## Lu$_3$AsS$_2$ [P-3m1, no. 164]
r2SCAN+SOC results
volume: 20 Å³ per atom

## TiMoHf$_2$N$_2$ [Amm2, no. 38]
r2SCAN+D3(BJ) results
volume: 14 Å³ per atom

## Y$_6$TeS$_{12}$ [R-3, no. 148]
HSE06 results
volume: 24 Å³ per atom

## IrO2 [P42/mnm], -2.4% biaxial strain in the (110) plane
PBEsol results
volume: 10 Å³ per atom
experiment: unstrained IrO2 (P42/mnm): volume 10.68 Å³/atom (diffraction)

## Cu$_2$MgSiS$_4$ [Pmn2$_1$, no. 31], under biaxial strain of +1.5% in the (001) plane
PBEsol results
volume: 19 Å³ per atom
experiment: unstrained Cu2MgSiS4 (Pmn21): volume 18.83 Å³/atom (293 K, diffraction)

## ZrGe$_5$Ta$_2$C$_2$ [I4/mmm, no. 139]
HSE06 results
volume: 16 Å³ per atom

## AlAgMg$_2$Se$_4$ [I-42m, no. 121], under biaxial strain of +0.8% in the (001) plane
HISS results
volume: 25 Å³ per atom

## NaSbS2 [Pm]
r2SCAN+rVV10 results
volume: 24 Å³ per atom
experiment: NaSbS2 (P-1): volume 23.95 Å³/atom (diffraction)

## Sr₃AsIBr₂ [P4/mmm, #123]
PBEsol results
volume: 35 Å³ per atom

## Rb$_3$KBr$_2$Cl$_2$F$_4$ [Amm2, no. 38]
PBEsol results
volume: 25 Å³ per atom

## SnZn$_2$Mg$_2$GeO$_8$ [C2/m, no. 12]
r²SCAN results
volume: 11 Å³ per atom

## NbTl$_2$KSe$_4$ [I-42m, no. 121]
TPSS results
volume: 32 Å³ per atom

## Sn$_6$STe$_5$ [P-3m1, no. 164], at 1 gigapascals
HSE06 results
volume: 30 Å³ per atom

## NbTa$_2$CN$_2$ [Pm, no. 6]
HISS+SOC results
volume: 11 Å³ per atom

## TiPtCuAl [F-43m]
AM05 results
volume: 14 Å³ per atom

## Zn$_3$Hg$_4$Se$_2$Te$_5$ [R3m, no. 160]
HSE06 results
volume: 31 Å³ per atom

## AlPd$_2$HfSr [I-4m2, no. 119]
LAK results
volume: 23 Å³ per atom

## Ir$_4$Mn [I4/m, no. 87]
r²SCAN results
remark: not the ground state
volume: 14 Å³ per atom

## Sn$_2$In$_2$IBr$_5$ [Cm, no. 8]
PET-MAD-S 1.6 (machine-learned potential) results
volume: 37 Å³ per atom

## NiK$_2$Sr$_2$O$_2$Se$_2$ [I4/mmm, no. 139]
PBEsol results
volume: 20 Å³ per atom

## Ti$_2$S [P6$_3$/mmc, no. 194]
r²SCAN results
volume: 16 Å³ per atom
experiment: Ti2S (Pnnm): volume 14.72 Å³/atom (diffraction)

## Hf$_2$N [P-3m1, no. 164]
r²SCAN results
volume: 16 Å³ per atom

## CuCs$_5$SbAs [R3m, no. 160]
PET-MAD-S 1.6 (machine-learned potential) results
volume: 41 Å³ per atom

## CuPdCa$_2$P$_2$ [P-6m2, no. 187]
r²SCAN results
volume: 19 Å³ per atom